{"compound": "silver gallium oxide", "space_group": "Pna21, orthorhombic", "method": "HSE06", "remark": "or more", "smallest HSE06 direct gap between the first and second conduction bands near the band edge [eV]": 3}
{"compound": "Ba3GeO", "space_group": "Pnma, orthorhombic", "method": "r2SCAN+rVV10", "volumetric mass density [g/cm^3]": 5.45, "energy relative to the most stable decomposition products [meV/atom]": -34, "E_coh per atom [eV atom⁻¹]": 4.28}
{"compound": "1T-titanium ditelluride", "space_group": "P-3m1, trigonal", "system": "(0001) surface plane", "method": "r2SCAN+D4", "vacuum work function [eV]": 4.99, "expt.": "TiTe2 (1T-CdI2 type, P-3m1): work function = 5.5 eV ((001) face, very-low-energy electron diffraction)"}
{"compound": "orthorhombic SrPbO3", "space_group": "Pnma", "method": "HSE06", "calculated E_g^dir [eV]": 1.38, "expt.": "band gap = 1.76 eV (optical)"}
{"compound": "Sr2Pt2Al", "space_group": "Immm, orthorhombic", "method": "r2SCAN", "elastic shear modulus [GPa]": 33, "elastic modulus [GPa]": 84}
{"compound": "W3MoS8", "space_group": "P-6m2, hexagonal", "system": "sulfur-site fluorine (F_S)", "method": "the study of a defect in HSE06 (with r2SCAN+rVV10's lattice and size correction)", "deepest defect level from the nearest band edge (HSE06) [eV]": 0.36, "F donor level below the conduction band minimum (HSE06) [eV]": 0.85}
{"compound": "Cu2SnSb2", "space_group": "P63/mmc, hexagonal", "method": "r2SCAN", "net spin moment [Bohr magnetons per atom]": 0.00}
{"compound": "Ag6Ga7O14", "space_group": "R-3, rhombohedral", "method": "r2SCAN", "calculated bandgap energy [eV]": 0.00}
{"compound": "GaAlS3", "space_group": "Pnma, orthorhombic", "system": "(100) surface plane", "method": "r2SCAN+rVV10", "surface energy [J/m2]": 0.38}
{"compound": "Y3O2", "space_group": "P63/mmc, hexagonal", "method": "PBEsol", "volume per atom [Å3/atom]": 21.4}
{"compound": "gamma-indium(III) selenide", "space_group": "P61, hexagonal", "method": "r2SCAN+rVV10", "volumetric mass density [g/cm^3]": 5.36, "energy relative to the most stable decomposition products [meV/atom]": -20, "E_coh per atom [eV atom⁻¹]": 3.35, "expt.": "In2Se3 (phase not stated): density = 5.67 g/cm³ (300 K), cohesive energy = 3.05 eV per atom (heats of formation)"}
{"compound": "LaCeScPN5", "space_group": "Fmmm, orthorhombic", "method": "r2SCAN", "bulk modulus B_0 [GPa]": 173}